{"compound": "ordered Ge0.5Si2.5N4", "space_group": "I-4", "system": "+2% biaxial strain in the (110) plane", "method": "DFT (PBEsol)", "me* [m0]": 0.71}
{"compound": "WSe3", "space_group": "P4/ncc", "system": "-0.5% biaxial strain in the (001) plane", "method": "optB88-vdW", "average volume per atom [Å³ per atom]": 29.6}
{"compound": "ordered Sn0.125Si0.875", "space_group": "P-4m2", "system": "on the lattice of GeSi7", "method": "GFN1-xTB (tight binding)", "G_Hill [GPa]": 35.27, "E_Hill [GPa]": 94.65, "stiffness matrix element C11 [GPa]": 157.3, "stiffness matrix element C12 [GPa]": 58.48, "stiffness matrix element C13 [GPa]": 82.32, "stiffness matrix element C33 [GPa]": 137.1}
{"compound": "GaInO3", "space_group": "R3m", "method": "vdW-DF-C09", "remark": "doubtful", "DOS within ~0.2 eV of EF [states/eV per atom]": 0.110}
{"compound": "perovskite KMgF3", "space_group": "Pm-3m", "system": "+1.5% uniaxial strain along [110]", "method": "GW (G0W0@PBE)", "theoretical direct gap Eg,dir [eV]": 11.58}
{"compound": "O6TiY3", "space_group": "P-62m", "method": "DFT (PBEsol)", "magnetization M [μB/atom]": 0.08}
{"compound": "AgCu5Sn2", "space_group": "Pm", "system": "-0.5% biaxial strain in the (001) plane", "method": "DFT-LDA", "theoretical bandgap energy [eV]": 0.00}
{"compound": "PtSi4TiZr2", "space_group": "Pm", "system": "-1% biaxial strain in the (001) plane", "method": "PET-MAD-S 1.6 (machine-learned potential)", "energy relative to the unstrained structure [meV atom⁻¹]": 1.879, "mean in-plane normal stress in the tension-positive convention [GPa]": -1.931}
{"compound": "cubic lanthanum cobaltate", "system": "at 5 GPa", "method": "DFT (r2SCAN)", "remark": "doubtful", "largest atomic spin magnetic moment [μ_B]": 1.497}
{"compound": "β-trigermanium tetranitride", "space_group": "P63/m", "system": "+1.5% uniaxial strain along [0001]", "method": "DFT (PBEsol)", "me* [m0]": 0.23}
{"compound": "KS2Y", "space_group": "R-3m", "system": "-3% biaxial strain in the (0001) plane", "method": "PET-OMat-S (machine-learned potential)", "average volume per atom [Å³ per atom]": 25.1, "expt.": "unstrained KS2Y (R-3m): volume = 25.54 Å³/atom (293 K, diffraction)"}
{"compound": "Al2O5Zr", "space_group": "Cmcm", "system": "+3% biaxial strain in the (001) plane, other dimensions held", "method": "DFT (PBEsol)", "theoretical bandgap energy [eV]": 4.67}
{"compound": "GePdPtSi", "space_group": "Pm", "system": "at 2.5 GPa", "method": "DFT (PBE)", "longest center-to-vertex distance in the Pt coordination polyhedron [Å]": 3.106, "volumetric change [%]": -1.670}
{"compound": "rock-salt SrTe", "space_group": "Fm-3m", "system": "+2% uniaxial strain along [111], other dimensions held", "method": "AM05+SOC", "theoretical direct gap Eg,dir [eV]": 2.275, "expt.": "unstrained SrTe (Fm-3m): smallest direct gap = 3.6 eV (optical spectroscopy)"}
{"compound": "rock salt lanthanum monoarsenide", "space_group": "Fm-3m", "system": "-3% biaxial strain in the (001) plane, other dimensions held", "method": "PBEsol+SOC", "remark": "doubtful", "DOS within ~0.2 eV of EF [states/eV per atom]": 0.123}
{"compound": "alpha-Ti", "space_group": "P63/mmc", "system": "+2.25% uniaxial strain along [0001]", "method": "DFT-LDA", "frequency of the lowest Γ-point optical mode (negative values denote imaginary frequencies) [cm-1]": 97.87}
{"compound": "Bi2Y", "space_group": "Cmce", "method": "DFT (PBEsol)", "average volume per atom [Å³ per atom]": 29.2}
{"compound": "AuGaSeTe", "space_group": "P3m1", "system": "at 2 GPa", "method": "BLYP", "DOS within ~0.2 eV of EF [states/eV per atom]": 0.224, "average electron speed at the Fermi level [10⁵ m/s]": 2.811}
{"compound": "rutile tin(IV) oxide", "system": "-3% uniaxial strain along [001], other dimensions held", "method": "PET-OMat-S (machine-learned potential)", "frequency of the lowest Γ-point optical mode (negative values denote imaginary frequencies) [cm-1]": -89.18}
{"compound": "Sc7InN8", "space_group": "P2/m", "system": "-2.4% uniaxial strain along [001]", "method": "DFT (PBE)", "remark": "doubtful: the gap is so narrow that the bands may be inverted", "orientationally averaged effective hole mass (harmonic average) [m0]": 0.413}
{"compound": "cubic perovskite rubidium magnesium trifluoride", "space_group": "Pm-3m", "method": "DFT (PBE)", "theoretical bandgap energy [eV]": 6.92}
{"compound": "AlGaSb2", "space_group": "P-4m2", "method": "PET-OMAD-S (machine-learned potential)", "frequency of the lowest Γ-point optical mode (negative values denote imaginary frequencies) [cm-1]": 59.84}
{"compound": "HfS4V", "space_group": "C2/m", "system": "spins ferromagnetic", "method": "PBE+D3(BJ)", "DOS within ~0.4 eV of EF [states/eV per atom]": 0.491, "near-EF spin polarization [%]": 69.46, "largest atomic spin magnetic moment [μ_B]": 1.016}
{"compound": "O6ScSn2Ta", "space_group": "Fm-3m", "method": "DFT (r2SCAN)", "unit-cell edge length a [Å]": 8.116, "calculated density [g/cc]": 6.949, "average nearest-neighbour interatomic distance [Å]": 2.168, "shortest O–neighbor distance in the first coordination shell [Å]": 1.980, "longest center-to-vertex distance in the O coordination polyhedron [Å]": 2.078}
{"compound": "Ag5Bi3Sb4", "space_group": "Pmm2", "method": "PET-MAD-S 1.6 (machine-learned potential)", "remark": "without LO-TO splitting", "highest optical phonon frequency at Γ [cm-1]": 141}
{"compound": "ordered Sn0.5Si0.5O2", "space_group": "R-3m", "method": "rigid-ion Morse (force field)", "stiffness matrix element C44 [GPa]": 18.02}
{"compound": "B2N4ScY", "space_group": "P2/m", "method": "PET-OMat-S (machine-learned potential)", "remark": "without LO-TO splitting", "highest optical phonon frequency at Γ [cm-1]": 821}
{"compound": "Cu2InAlO4", "space_group": "P-3m1", "system": "on the lattice of Cu2GaAlO4", "method": "hybrid DFT (HSE06)", "theoretical bandgap energy [eV]": 2.17}
{"compound": "Ti2ZrMoSi4", "space_group": "Pm", "system": "-2% uniaxial strain along [001]", "method": "PET-OMAD-S (machine-learned potential)", "energy relative to the unstrained structure [meV atom⁻¹]": 3.119, "σ (uniaxial, tension positive) [GPa]": -3.307}
{"compound": "CsLaNb2O7", "space_group": "P4/mmm", "method": "DFT (PBEsol)", "E_f [eV atom⁻¹]": -2.96}
{"compound": "HfZr2MoO8", "space_group": "P-4m2", "method": "DFT (PBE)", "remark": "doubtful", "me* [m0]": 1.36}
{"compound": "AsGa2In2Sb3", "space_group": "Cm", "method": "PET-OMat-S+D3(BJ) (machine-learned potential)", "frequency of the lowest Γ-point optical mode (negative values denote imaginary frequencies) [cm-1]": 32.34}